Formula  Symmetry  System  Functional  Remark  Highest-frequency Γ mode without LO–TO splitting [1/cm]  measured
1T-PtS2  P-3m1  -3% biaxial strain in the (10-10) plane  optB88-vdW  without LO-TO splitting  337  PtS2 (P-3m1): highest zone-centre phonon = 343 cm⁻¹ (film, Raman)
Zn$_{5}$S$_{2}$SeTe$_{2}$  Cm, No. 8  -1% biaxial strain in the (001) plane  SevenNet-0 (machine-learned potential)  without LO-TO splitting  255  -
MoScN$_{3}$  Ama2, No. 40  -  PET-OMat-S (machine-learned potential)  without LO-TO splitting  892  -
hcp Ag  P6$_{3}$/mmc, No. 194  -1% biaxial strain in the (11-20) plane  HSE06 hybrid DFT  without LO-TO splitting  168  -
ordered MgS$_{0.5}$Te$_{0.5}$  P3m1, No. 156  -2% uniaxial strain along [0001]  r2SCAN meta-GGA  without LO-TO splitting  375  -
rock-salt PbSe  -  +2.4% biaxial strain in the (110) plane  DFT-LDA  without LO-TO splitting  58  unstrained PbSe (Fm-3m): zone-centre TO phonon = 44 cm⁻¹ (300 K)
Al$_{2}$InN$_{3}$  P-3m1, No. 164  -  r2SCAN meta-GGA  without LO-TO splitting  729  -
Al3P2As  C222  at 1.5 GPa  r2SCAN meta-GGA  without LO-TO splitting  455  -
Sn$_{2}$AgNi$_{2}$Pd  Cmmm, No. 65  -  DFT (PBEsol)  without LO-TO splitting  249  -
Al$_{2}$MgSe$_{4}$  R-3m, No. 166  -  HSE06+D3  without LO-TO splitting  486  -
CdPt$_{2}$Ca$_{2}$  Immm, No. 71  -  HSE06 hybrid DFT  without LO-TO splitting  217  -
BiMnLaO$_{6}$  P312, No. 149  -  DFT (PBEsol)  not the ground state; without LO-TO splitting  632  -
Cu2ZnSnS4  I-4  -  PET-OMAD-S (machine-learned potential)  without LO-TO splitting  334  highest zone-centre phonon = 352 cm⁻¹ (single crystal, polarised Raman scattering)
Bi$_{3}$AlGa$_{3}$As  Pm, No. 6  -  DFT (PBEsol)  without LO-TO splitting  311  -
AlBr$_{2}$I  P-1, No. 2  at 2 GPa  PET-OMat-S+D3(BJ) (machine-learned potential)  without LO-TO splitting  453  -
La$_{3}$NAs$_{2}$  Immm, No. 71  -  PET-OMAD-S (machine-learned potential)  without LO-TO splitting  342  -
rhombohedral Sb2Te3  R-3m  +3.6% shear strain between [1-100] and [11-20]  DFT-LDA  without LO-TO splitting  167  unstrained Sb2Te3 (rhombohedral layered tetradymite type, R-3m): highest zone-centre phonon = 165.3 cm⁻¹ (single crystal, 300 K, Raman spectroscopy)
InRh$_{2}$Fe  P4/mmm, No. 123  -1.5% uniaxial strain along [100]  DFT (PBEsol)  without LO-TO splitting  227  -
LaSbO$_{4}$  I4$_{1}$/a, No. 88  -  r2SCAN meta-GGA  without LO-TO splitting  738  -
Ca2Pd2CoNiP4  C222  -  DFT (PBEsol)  without LO-TO splitting  411  -
ZrK$_{2}$H$_{6}$  P-62m, No. 189  -  PET-OMat-S+D3(BJ) (machine-learned potential)  without LO-TO splitting  1365  -
MgZn2Sc2O6  R3m  -  SevenNet-l3i5 (machine-learned potential)  without LO-TO splitting  644  -
NaSbTe$_{2}$  P4mm, No. 99  -  PET-OMat-S+D3(BJ) (machine-learned potential)  without LO-TO splitting  184  -
hexagonal Gd$_{2}$O$_{3}$  -  -2.4% biaxial strain in the (10-10) plane  rigid-ion Morse (force field)  without LO-TO splitting  493  unstrained Gd2O3 (Ia-3): highest zone-centre phonon = 569 cm⁻¹ (powder, Raman)